Simulation summary

Crystal & Symmetry & Case & Theory & Result & measured \\
\hline
La$_{4}$Os$_{12}$Ir$_{3}$As$_{49}$ & R$\bar{3}$ & - & PBEsol & magnetic moment 0.0 Bohr magnetons per atom & - \\
potassium metasilicate (K$_{2}$SiO$_{3}$) & Cmce & - & r2SCAN & E$_{form}$ -2.5 eV per atom & K2SiO3 (phase not stated): formation enthalpy -365.9 kcal/mol (298 K) \\
Mn$_{2}$Mo$_{3}$O$_{8}$ & P6$_{3}$mc & - & HSE06 & highest magnetic moment on any atom 4.20 μB; μ$_{0M}$ 0.00 T; energy by which FM order is favored over the best competing order -22 meV per magnetic atom & ordered moment 4.3 μB (for Mn, 4.2 K, neutron powder diffraction) \\
Ru$_{3}$GaAs$_{2}$ & P2$_{1}$2$_{1}$2$_{1}$ & - & r2SCAN+rVV10 & magnetic moment 0.2 Bohr magnetons per atom & - \\
La$_{3}$Sb$_{2}$Se$_{3}$ & P4/nmm & - & r2SCAN & energy relative to the most stable decomposition products 34 meV atom⁻¹; density of states at the Fermi level 0.25 per eV per atom & - \\
CaGa2Se4 & C2/m & - & r2SCAN+rVV10 & V/N 27 Å³/atom & CaGa2Se4 (Fddd): volume 25.00 Å³/atom (diffraction) \\
B$_{3}$Se$_{2}$S & C2/m & - & HSE06 & E$_{form}$ -0.3 eV per atom & - \\
CaZn$_{3}$Al$_{2}$Ta$_{2}$O$_{12}$ & Pn$\bar{3}$ & - & r2SCAN & E$_{form}$ -2.7 eV per atom & - \\
Pd(SeO$_{3}$)$_{2}$(0001) surface & P$\bar{3}$ & slab: large & the study of adsorption in HSE06+D4 (starting from r2SCAN+rVV10's structures) & energy change on hydrogen adsorption using the HSE06 hybrid functional with Grimme's D4 dispersion -1.05 eV & - \\
K$_{6}$SeS$_{2}$ & Immm & - & r2SCAN & magnetic moment 0.0 Bohr magnetons per atom & - \\
Cu2(HCO3)(NO3)3 & P21 & - & r2SCAN+U+rVV10 & highest magnetic moment on any atom 0.72 μB; μ$_{0M}$ 0.00 T; energy by which FM order is favored over the best competing order -13 meV per magnetic atom & - \\
C$_{2}$H$_{6}$BPO$_{3}$ & P3 & - & HSE06 & theoretical lowest direct bandgap 6.84 eV & - \\
Fe$_{3}$Co$_{4}$Zn & P4/mmm & - & r2SCAN & volumetric mass density 8.58 g cm⁻³; energy relative to the most stable decomposition products 29 meV atom⁻¹; cohesive energy of the solid 4.45 eV per atom; density of states at the Fermi level 0.61 per eV per atom & - \\
K$_{3}$TaTe$_{4}$(100) surface & I$\bar{4}$3m & - & r2SCAN+rVV10 & valence band maximum below the vacuum level 5.3 eV & - \\
BaGaThN$_{3}$ & C2/c & - & r2SCAN+rVV10 & shear elastic modulus 58 GPa; Young's modulus 149 GPa & - \\
Mg$_{3}$Nb$_{6}$O$_{11}$ & P$\bar{3}$m1 & - & HSE06 & magnetic moment 0.0 Bohr magnetons per atom & - \\
Zr$_{2}$N$_{2}$S & P6$_{3}$/mmc & - & HSE06 & theoretical lowest direct bandgap 2.61 eV; theoretical E$_{gap}$ with SO coupling 1.42 eV; volumetric mass density 5.59 g cm⁻³; energy relative to the most stable decomposition products -177 meV atom⁻¹ & Zr2N2S (P63/mmc): optical gap 2.9 eV (film, nanostructure, 99 nm, ellipsometry) \\
RbCoO$_{2}$ & I$\bar{4}$2d & - & HSE06 & theoretical energy band gap 2.8 eV & - \\
orthorhombic BaNi$_{2}$P$_{4}$(110) surface & - & non-spin-polarized & r2SCAN & specific surface energy 0.9 J/m2 & - \\
Nb$_{11}$VSi$_{11}$B & Pm & - & a learned potential, on a structure that the potential relaxed and DFT didn't & mean atomic volume of the structure optimised with a machine-learned potential and not with DFT 14.73 Å³/atom; MLIP formation energy (MLIP-relaxed structure, no DFT relaxation) -0.557 eV per atom; energy relative to competing phases from a machine-learning potential, on a geometry optimized with the potential but not with DFT 105 meV atom⁻¹ & - \\
Sc3BiAs & Pnma & - & r2SCAN & magnetic moment 0.0 Bohr magnetons per atom & - \\
YNi4B & P6/mmm & no spin & r2SCAN & V/N 12 Å³/atom & - \\
tungsten ditelluride (WTe$_{2}$) & Pmn2$_{1}$ & - & r2SCAN+rVV10 & average surface energy of the equilibrium crystal shape 0.37 J/m2; area fraction of the dominant facet family in the Wulff shape 65 %; Wulff shape flatness 3.69; elongation of the Wulff shape 1.11; particle sphericity from the Wulff construction 0.69; formation energy of a 5 nm nanoparticle -0.010 eV per atom & - \\
Ba$_{2}$MoO$_{5}$(010) surface & Pna2$_{1}$ & - & r2SCAN & valence band maximum below the vacuum level 4.0 eV & - \\